First-principles data

With DFT-r2SCAN, we obtain for AlBPSb (space group P3m1) (external pressure of 12 GPa) a V/N of 17.5 A^3/atom.
Experiment gives Sb (R-3m) at ambient pressure a volume of 30.20 Å³/atom (diffraction). With DFT-PBEsol, we obtain for rhombohedral Sb (space group R-3m) (at 1.5 GPa) a V/N of 28.9 A^3/atom.
Calculations on Ti₃SiCN₃ (space group P4mm) with GFN1-xTB (tight binding) yield a V/N of 8.6 A^3/atom.
As measured, GaAs (F-43m) has a volume of 22.59 Å³/atom (diffraction). Calculations on zinc-blende gallium monoarsenide (space group F4̄3m) with DFT-PBEsol yield a V/N of 22.7 A^3/atom.
Calculations on lead metatantalate (space group P3̄1m) with DFT (LDA) yield a V/N of 13.8 A^3/atom.
With WC, we obtain for RbO₃Br (space group R3m) a V/N of 16.9 A^3/atom.
Experimentally, unstrained PdTe (P63/mmc) has a volume of 21.17 Å³/atom (diffraction). With optB88-vdW, we obtain for kotulskite (PdTe) (space group P63/mmc) (-2.4% uniaxial strain along [0001]) a V/N of 22.6 A^3/atom.
In the lab, NaCl (Fm-3m) shows a volume of 22.43 Å³/atom (diffraction). Calculations on B1 common salt with DFT-PBEsol yield a V/N of 21.8 A^3/atom.
With WC, we obtain for rock-salt strontium monotelluride ((001) biaxial strain, ε = +0.8%) a V/N of 36.4 A^3/atom.
Experimentally, Ag2F (P-3m1) has a volume of 14.56 Å³/atom (diffraction). With PET-OMAD-S (machine-learned potential), we obtain for silver subfluoride (Ag₂F) (space group P3̄m1) a V/N of 14.3 A^3/atom.
When unstrained YIn3 (Pm-3m) is measured, the volume is 24.33 Å³/atom (diffraction). With DFT (LDA), we obtain for AuCu3-type YIn₃ ((001) biaxial strain, ε = +1.5%) a V/N of 23.5 A^3/atom.
Calculations on AlB₂N₂P (space group P3m1) ((0001) biaxial strain, ε = -0.75%) with DFT-r2SCAN yield a V/N of 9.4 A^3/atom.
Calculations on B3P2N (space group Imm2) with DFT-PBEsol yield a V/N of 9.5 A^3/atom.
Calculations on Ag₂InSn (space group P4/mmm) with DFT (LDA) yield a V/N of 19.7 A^3/atom.
With MEAM (force field), we obtain for NiAl₂ (space group P3̄m1) a V/N of 14.1 A^3/atom.
When SiC (R3m) is measured, the volume is 10.33 Å³/atom (diffraction). Calculations on carborundum (space group P6̄m2) with r2SCAN+rVV10 yield a V/N of 14.0 A^3/atom.
Calculations on AgRu₃ (space group I4/mmm) with AM05 yield a V/N of 13.9 A^3/atom.
With DFT-r2SCAN, we obtain for gamma-MoC (space group P-6m2) (at 15 GPa) a V/N of 9.9 A^3/atom.
Calculations on InB₂N₂P (space group I4̄m2) with MACE-MPA-0 (machine-learned potential) (remark: doubtful: it relaxed to a cell whose proportions differ from the given one's by over 8%) yield a V/N of 10.6 A^3/atom.
With DFT-PBEsol, we obtain for Cu₃Bi₂ (space group P3̄m1) a V/N of 19.7 A^3/atom.
As measured, unstrained BN (F-43m) has a volume of 5.91 Å³/atom (diffraction). Calculations on wurtzite boron nitride ((101̄0) biaxial strain, ε = -1%) with non-SCC DFTB (tight binding) yield a V/N of 6.3 A^3/atom.
With GFN1-xTB (tight binding), we obtain for Ga2AlP3 (space group I-4m2) a V/N of 22.1 A^3/atom.
As measured, unstrained PtS (P42/mmc) has a volume of 18.36 Å³/atom (diffraction). With GFN1-xTB (tight binding), we obtain for platinous sulfide (space group P4₂/mmc) (uniaxial [001] strain of -1.5%) (remark: doubtful: it relaxed to a cell whose proportions differ from the given one's by over 8%) a V/N of 18.7 A^3/atom.
With DFT-PBEsol, we obtain for MgHg₂Te₃ (space group P3m1) a V/N of 34.2 A^3/atom.
Experimentally, Sn (I41/amd) has a volume of 27.06 Å³/atom (298 K, diffraction). With DFT-r2SCAN, we obtain for white tin (elemental tin) a V/N of 27.6 A^3/atom.
With DFT-r2SCAN, we obtain for MoSiC2 (space group R3m) a V/N of 11.6 A^3/atom.
As measured, CuTlSe2 (I-42d) has a volume of 24.81 Å³/atom (diffraction). Calculations on CuTlSe2 (space group I-42d) with PET-OMAD-S (machine-learned potential) yield a V/N of 25.1 A^3/atom.
With DFT-r2SCAN, we obtain for Ti₂NbCN₂ (space group I4/mmm) a V/N of 10.1 A^3/atom.
Calculations on Al4SbAs3 (space group P-43m) with PET-OMAD-S (machine-learned potential) yield a V/N of 24.4 A^3/atom.
With PET-MAD-S 1.6 (machine-learned potential), we obtain for cubic antiperovskite K₃BrO a V/N of 28.0 A^3/atom.
Experiment gives SrGa4 (I4/mmm) a volume of 21.19 Å³/atom (diffraction). Calculations on SrGa4 (space group I4/mmm) with DFT-PBE yield a V/N of 22.2 A^3/atom.
In the lab, unstrained InP (F-43m) shows a volume of 25.41 Å³/atom (diffraction). With DFT-PBEsol, we obtain for zinc-blende indium monophosphide (space group F4̄3m) ((111) biaxial strain, ε = +1%) a V/N of 25.8 A^3/atom.